Task: estimate the MACE-MPA-0 (machine-learned potential) result for CaFe4Ta in F-43m, No. 216 (+3% biaxial strain parallel to (001)).
Answer: volume 14.9 Å³/atom

Task: estimate the GGA-PBE result for Hf2O6PbSr in Pmm2, No. 25 (remark: doubtful).
Answer: formation energy -2.98 eV/atom

Task: estimate the r2SCAN+rVV10 result for TaW2MoS8 in Pmm2 (-2% uniaxial strain along [100]).
Answer: longest distance from W to its first shell of neighbours 2.424 Å and mean transverse strain 0.368 %

Task: estimate the LDA result for Al6NbW in P4/mmm, No. 123.
Answer: volume 15.0 Å³/atom

Q: What does GGA-PBE give for NbSi4Ti in Amm2, No. 38?
A: The volume is 14.7 Å³/atom.

Task: estimate the PET-OMAD-S (machine-learned potential) result for ordered Cs0.5Na0.5Cl in R-3m, No. 166 (remark: without LO-TO splitting).
Answer: highest zone-center phonon 158 cm-1

Q: What does GGA-PBEsol give for cubic perovskite CsF3Pb?
A: The hole mass (harmonic mean over directions) is 0.317 m_e.

Task: estimate the GGA-PBEsol result for ordered Ba1.5Sr1.5MnN3 in P-6, No. 174 (+4.5% biaxial strain in (0001), no Poisson relaxation).
Answer: density of states within about 0.4 eV of the Fermi level 0.458 states/eV per atom, spin polarisation near the Fermi level 56.86 %, largest spin moment on one atom 1.106 μB, energy relative to the unstrained cell 15.52 meV/atom and mean in-plane stress, positive in tension 2.336 GPa

Task: estimate the HSE06@PBE result for F4MgSn in Pmn21, No. 31.
Answer: calculated band gap 4.76 eV

Q: What does GGA-PBE give for NbO4Ru in Cmmm, No. 65?
A: The volume is 11.5 Å³/atom.

Q: What does GFN1-xTB (tight binding) give for Al2As2GaP in P3m1, No. 156 (under uniaxial strain of +1.5% in the [0001] direction)?
A: The energy relative to the unstrained cell is 1.641 meV/atom and the uniaxial stress, positive in tension is 1.585 GPa.

Task: estimate the PET-OMAD-S (machine-learned potential) result for GePbSn4Te6 in C2/m, No. 12.
Answer: formation energy -0.27 eV/atom

Task: estimate the PBE+U result for EuTa2Nb4O16 in Amm2.
Answer: magnetic moment 0.30 μB/atom

Task: estimate the rigid-ion Morse (force field) result for BaO9Sr2Zr3 in P-3m1, No. 164.
Answer: volume 14.5 Å³/atom

Task: estimate the PET-MAD-S 1.6 (machine-learned potential) result for rock salt SSr (uniaxially strained by +3% along [001], zero transverse strain).
Answer: energy relative to the unstrained cell 8.193 meV/atom and uniaxial stress, positive in tension 2.962 GPa

Q: What does LDA give for BaHf2O6Pb in P4/mmm, No. 123 (-3% biaxial strain parallel to (001))?
A: The electron effective mass is 0.73 m_e.

Task: estimate the PET-OMAD-S (machine-learned potential) result for C5WZr4 in R-3m, No. 166 (-1% biaxial strain parallel to (0001)).
Answer: energy relative to the unstrained cell 3.680 meV/atom and mean in-plane stress, positive in tension -4.937 GPa

Task: estimate the GGA-PBE result for a two-dimensional (2D) nanosheet of Cl6NaNb (isotropic in-plane strain of +1.5%).
Answer: ionization potential 7.74 eV

Q: What does PET-OMat-S (machine-learned potential) give for SbFeO3 in R3m?
A: The elastic constant C44 is 11.94 GPa, the Poisson's ratio (Hill average) is 0.366, the longitudinal speed of sound in a polycrystal is 4.399 km/s, the transverse speed of sound in a polycrystal is 2.021 km/s and the elastic Debye temperature is 282.8 K.

Q: What does PET-MAD-S 1.6 (machine-learned potential) give for F3In in R-3c, No. 167?
A: The volume is 14.5 Å³/atom.
As measured, F3In (R-3c) has a volume of 15.19 Å³/atom (diffraction).

Q: What does LDA give for GeSnY in Cmcm, No. 63?
A: The volume is 22.3 Å³/atom.

Task: estimate the r²SCAN result for ZrHfSi4 in C2/m.
Answer: density of states within about 0.4 eV of the Fermi level 0.270 states/eV per atom

Task: estimate the PBE+U result for LaMn2O8Sr3 in Amm2, No. 38.
Answer: volume 13.7 Å³/atom

Q: What does LDA give for CdS3Zn2 in P3m1, No. 156?
A: The calculated band gap is 1.41 eV.

Q: What does MACE-MPA-0 (machine-learned potential) give for BCZn in P-6m2, No. 187?
A: The volume is 11.5 Å³/atom.

Q: What does HSE03 give for β-CSi?
A: The calculated band gap is 2.04 eV.
Experiment gives it a band gap of 2.2 eV (β (cubic, diamond-type)).

Q: What does optB88-vdW give for Sn2S3Se in P3m1?
A: The formation energy is -0.42 eV/atom.

Q: What does GGA-PBEsol give for CeLaO3 in P3m1, No. 156 (+2.4% biaxial strain parallel to (0001))?
A: The strain normal to the (0001) plane is -3.063 %.

Q: What does WC give for epsilon-H2Ti (-0.5% biaxial strain parallel to (110))?
A: The density of states within about 0.2 eV of the Fermi level is 0.358 states/eV per atom and the mean Fermi velocity is 2.512 10⁵ m/s.

Task: estimate the WC result for BiSi3 in Im-3m, No. 229.
Answer: volume 20.6 Å³/atom

Task: estimate the GGA-PBE result for ordered Zn2Ge0.5Si0.5O4 in I-4, No. 82 (under uniaxial strain of +2% in the [110] direction).
Answer: lattice constant c 6.548 Å, density 4.752 g/cm³, mean distance to the nearest neighbour 1.795 Å, shortest distance from Ge to its first shell of neighbours 1.778 Å, longest distance from Ge to its first shell of neighbours 1.780 Å and mean transverse strain -0.693 %

Q: What does Stillinger-Weber (force field) give for ordered Cd0.5Hg0.5Se in P3m1, No. 156?
A: The volume is 27.9 Å³/atom.